Computed values

HISS gives Hf4 Se5 Ta1 Te5 in P3m1 a density of states within about 0.4 eV of the Fermi level of 0.183 states/eV per atom.

HSE06 gives a (010) slab of ordered Sc0.5In0.5N in Pmc21 (18.3 Å film) a theoretical band gap of 2.20 eV.

HSE06 gives Cd1 Cu3 Mg1 Si1 in P63mc (remark: doubtful: it includes the strain energy of another functional's geometry) an energy of formation of -0.14 eV/atom.

PET-OMAD-S (machine-learned potential) predicts that a (010) slab of C1 La1 O1 in C2/m (4.0 Å film) has a surface energy of 0.58 J/m2.

r2SCAN gives Sn(i)^0 in Sn2 Zn1 in Fm-3m (24-atom cell, Sn-rich) (remark: doubtful) a defect formation energy of 2.00 eV.

r²SCAN+D3(BJ)-ATM predicts that Sr(Ba)^0 in Ba1 Si1 Sr1 in Pnma (24-atom cell) has a theoretical gap between filled and empty levels of 0.190 eV.

PBEsol gives Sr(Ba) in Ba2 Ir3 O9 in I23 (1 in 4) a density of states within about 0.4 eV of the Fermi level of 0.553 states/eV per atom.

PET-MAD-S 1.6 (machine-learned potential) gives Cl substituting for Te in ZrTe in P-6m2 (1 in 18) a substitution energy of 0.63 eV.

r2SCAN predicts that a neutral Cu interstitial in Zn7S4Te3 in R3m (42-atom cell) has a largest shift of a host atom of 0.278 Å.

PBEsol predicts that a (010) slab of Al5 Co6 Ga1 in Cmmm (6.0 Å film) has a density of states within about 0.2 eV of the Fermi level of 0.948 states/eV per atom.

rVV10 predicts that Ga1 In1 Se1 Te1 in P3m1 (remark: doubtful: it relaxed to a cell whose proportions differ from the given one's by over 8%) has a mean electron mass of 0.22 m_e.

r2SCAN gives Mn2Ga2Sn in P-3m1 a net moment of 0.99 μB/atom.

BEEF-vdW gives C substituting for N (next to 4 Hf and 2 Zr) in Hf2Zr2NbN5 in I4mm (1 in 25) (remark: doubtful: it includes the strain energy of another functional's geometry) a substitution energy of 1.14 eV.

TM predicts that Vac(Hg)^0 in Br4 Hg1 Na2 in Cmmm (28-atom cell) has a net spin moment of the cell of 2 μB and a largest spin moment on one atom of 0.165 μB.

DD-RSH-CAM predicts that P(O) (next to 2 Hf, 1 Mg and 1 Zn) in Hf1 Mg1 O4 Zn1 in Imma (1 in 16) (remark: doubtful) has a theoretical widest gap near the Fermi level of 2.552 eV.

HSE06 gives Al6 Co4 Ni1 Rh1 in Imm2 (remark: doubtful) an energy of mixing from Rh5NiAl6 and Co5NiAl6 in the Immm structure of -21.73 meV/atom.

r²SCAN+rVV10 gives In(Ga) (4-fold site) in Ba2 Cu1 Ga3 Ge4 in C222 (1 in 9) a substitution energy of 0.20 eV.

PBEsol gives Al6 Co6 Li6 Nb4 Ta1 V1 in P1 an energy of formation of -0.19 eV/atom.

vdW-DF3-opt2 predicts that Ni1 Pd1 Tl12 in I4/mmm has a volume of 27.1 Å³/atom.

HSE06 gives Al8 C2 O1 S7 in Cm an energy of formation of -1.00 eV/atom.

r2SCAN gives a (10-10) slab of Cr4 Mo2 V3 in P-3m1 (7.2 Å film) a density of states within about 0.2 eV of the Fermi level of 0.891 states/eV per atom.

PET-OMat-S (machine-learned potential) predicts that Te substituting for Bi in CsNa2Bi in P-3m1 (1 in 8) has a substitution energy of -1.61 eV.

LDA gives C(N) in Ga1 Hf4 In1 N2 in P-6m2 (1 in 8) a density of states within about 0.4 eV of the Fermi level of 0.333 states/eV per atom.

BEEF-vdW predicts that Ag(Pt)^0 in Ag1 Ca1 Pt4 in F-43m (24-atom cell, from the pure elements) (remark: doubtful: it includes the strain energy of another functional's geometry) has a defect formation energy of 0.91 eV.

PBEsol predicts that C substituting for N (site 3 of 4) in Ga2Al3N4P in R3m (1 in 12) (remark: doubtful: it relaxed to a cell whose proportions differ from the given one's by over 8%) has a density of states within about 0.4 eV of the Fermi level of 0.055 states/eV per atom.

PBEsol predicts that a (10-10) film of Ca2Ag (about 7 Å thick, with La for the outermost Ca) has a density of states within about 0.2 eV of the Fermi level of 1.325 states/eV per atom.

BEEF-vdW predicts that In1 Rh4 Se8 in I-4m2 has a density of states within about 0.4 eV of the Fermi level of 0.575 states/eV per atom.

PBEsol gives beta-rubidium silanide a bulk modulus of 12 GPa.

PBEsol predicts that the (110) surface of ScRu2Bi in Fm-3m (9.1 Å film) (remark: doubtful) has a density of states within about 0.2 eV of the Fermi level of 0.764 states/eV per atom.

HSE06 predicts that a (010) slab of wolframite-type magnesium molybdate in P2/c (17.1 Å film) has a theoretical band gap of 4.19 eV. As measured, bulk MgMoO4 (C2/m) has a band gap of 4.97 eV (single crystal, optical absorption edge).

HSE06 predicts that a (010) slab of H1 O1 S1 Y1 in P21/m (5.8 Å film) has an electron affinity of 1.79 eV.

PBEsol gives In6GaAs7 in R3m an energy of formation of -0.20 eV/atom.